First-principles data

hexagonal InGaO$_{3}$ by LDA → calculated largest spacing between adjacent energy levels near the Fermi level 1.486 eV, calculated E$_{gap}$ (HOMO-LUMO) 1.486 eV [measured: InGaO3 (β-Ga2O3 type, C2/m): band gap = 3.3 eV (approximate)]
MnNiSe$_{2}$O$_{8}$ (space group P$\bar{3}$m1, no. 164), neutral missing selenium atom, 36-atom cell, from the pure elements by PBEsol (remark: not the ground state; doubtful) → ΔE$_{f}$ 5.77 eV
GaAl$_{7}$N$_{8}$ (space group Amm2, no. 38), neutral missing aluminum atom (site 1 of 5), 48-atom cell, from the pure elements by r2SCAN+D3(BJ)-ATM → ΔE$_{f}$ 8.76 eV
Ti$_{6}$AlAs$_{2}$ (space group P31m, no. 157), neutral aluminum on the arsenic site, 27-atom cell, from the pure elements by PBEsol → ΔE$_{f}$ 2.33 eV
Zr8In2C3N3 (space group P-3m1), neutral C vacancy (site 2 of 2), 48-atom cell by PBEsol → average DOS within approximately ±0.4 eV of the Fermi level 0.332 states/eV per atom
RuIr4 (space group I4/m), (100) surface, 9.0 Å film by r2SCAN → surface energy per unit area 3.54 J/m^2
PtAu$_{3}$ (space group Pmmm, no. 47) by r2SCAN-L (remark: doubtful: it includes the strain energy of another functional's geometry) → enthalpy of formation 0.03 eV per atom
Mg$_{6}$AgAl (space group I4/mmm, no. 139), (100) slab, 11.2 Å film by LDA (remark: doubtful: it includes the strain energy of another functional's geometry) → surface energy per unit area 0.84 J/m^2
Mg$_{6}$Ga$_{2}$N (space group Fm$\bar{3}$m, no. 225), (111) slab, 9.9 Å film by MS-PBEl (remark: doubtful: it includes the strain energy of another functional's geometry) → surface energy per unit area 0.74 J/m^2
La$_{2}$CoNiO$_{6}$ (space group R$\bar{3}$, no. 148), (11$\bar{2}$0) slab, 10.9 Å film by HSE06 → net spin moment 0.30 μB/atom
Sn$_{2}$GeSi (space group P$\bar{6}$m2, no. 187), substitutional antimony on the silicon site, 1 in 8 by r2SCAN (remark: doubtful) → substitution energy 0.37 eV
Ag2TeS (space group Cmc21), (110) surface, 12.2 Å film by optB86b-vdW → average DOS within approximately ±0.2 eV of the Fermi level 0.145 states/eV per atom
CaFeTeO$_{6}$ (space group P312, no. 149) by PBEsol (remark: doubtful) → calculated largest spacing between adjacent energy levels near the Fermi level 0.523 eV
AlSb (space group P4$_{2}$/mnm, no. 136), (001) slab, 10.9 Å film by SOGGA → ionization potential 4.76 eV [measured: AlSb (phase not stated): ionisation energy = 5.22 eV (photothreshold)]
CsRb$_{4}$F$_{5}$ (space group C2/m, no. 12) by PBEsol (remark: without LO-TO splitting) → highest Γ-point phonon frequency 225 1/cm
SrIn$_{2}$I$_{4}$ (space group C2/m, no. 12), (100) slab, 12.2 Å film by r2SCAN+D4 → surface energy per unit area 0.10 J/m^2
Ru6CoAg (space group P4/mmm), Au substituting for Co, 1 in 4 by PBEsol → average DOS within approximately ±0.4 eV of the Fermi level 1.330 states/eV per atom
zinc-blende InP, substitutional hafnium on the indium site, 1 in 16 by r2SCAN → substitution energy 0.24 eV
cubic RbMgCl$_{3}$, substitutional lead on the magnesium site, 1 in 7 by HSE06 (remark: doubtful: it includes the strain energy of another functional's geometry) → substitution energy 2.73 eV
PdO$_{2}$F$_{2}$ (space group P$\bar{1}$, no. 2), neutral missing fluorine atom (site 2 of 2), 30-atom cell by rVV10 → total spin magnetic moment of the cell 1 μB, largest local magnetic moment (spin contribution) 0.111 μB
Tl$_{2}$MnCl$_{6}$ (space group Fm$\bar{3}$m, no. 225) by PBEsol → largest local magnetic moment (spin contribution) 2.777 μB, magnetocrystalline anisotropy K per atom (K > 0 for an easy axis) 0.000 meV per atom, MAE density (easy axis if positive) 0.000 MJ/m³, orbital moment of the most magnetic element 0.001 μB
Tl$_{2}$MnCl$_{2}$Br$_{4}$ (space group I4/mmm, no. 139), (101) slab, 11.4 Å film by HSE06 → calculated band gap E$_{g}$ 1.27 eV
NbVP (space group P31m, no. 157), substitutional manganese on the vanadium site, 1 in 9 by PBEsol → substitution energy 0.21 eV
Zr$_{3}$TaSe$_{8}$ (space group R$\bar{3}$m, no. 166), two-dimensional structure, 2 layers by r2SCAN+D3(BJ) → average DOS within approximately ±0.2 eV of the Fermi level 0.358 states/eV per atom
TiRh$_{5}$Ga$_{4}$ (space group P4/mmm, no. 123), (110) slab, 4.2 Å film by HSE12s → WF 4.54 eV
PdCu$_{2}$In (space group P4/mmm, no. 123), neutral copper on the palladium site, 32-atom cell, from the pure elements by PET-OMat-S (machine-learned potential) → ΔE$_{f}$ 0.97 eV
SrAuCuGe$_{2}$ (space group I$\bar{4}$m2, no. 119) by PET-OMat-S (machine-learned potential) → enthalpy of formation -0.43 eV per atom
ScZr$_{5}$Rh$_{6}$ (space group Cmmm, no. 65) by MACE-MPA-0 (machine-learned potential) → enthalpy of formation -0.81 eV per atom
EuHg3, (0001) film, about 8 Å thick, with Y for the outermost Eu by PBEsol → net spin moment 0.62 μB/atom
CdHgZnSe$_{3}$ (space group Cm, no. 8) by HSE06 → unit-cell edge length a 14.07 Å, unit cell dimension b 4.235 Å, length of lattice vector c 6.022 Å, density 6.297 g cm⁻³, mean nearest-neighbour distance 2.536 Å, angle between the a and c axes of the conventional cell 115.3 degrees
Rb3OI (space group Pm-3m), S substituting for I, 1 in 8 by MACE-MPA-0 (machine-learned potential) → substitution energy 0.44 eV
Ba$_{2}$ZrSnO$_{6}$ (space group P4/mmm, no. 123), neutral native tin interstitial, 30-atom cell by GW (G₀W₀@PBEsol) → calculated largest spacing between adjacent energy levels near the Fermi level 3.467 eV, calculated E$_{gap}$ (HOMO-LUMO) 3.467 eV [measured: undoped BaZr0.5Sn0.5O3 (alloy, Pm-3m): band gap = 4.2 eV (UV-vis diffuse reflectance at room temperature)]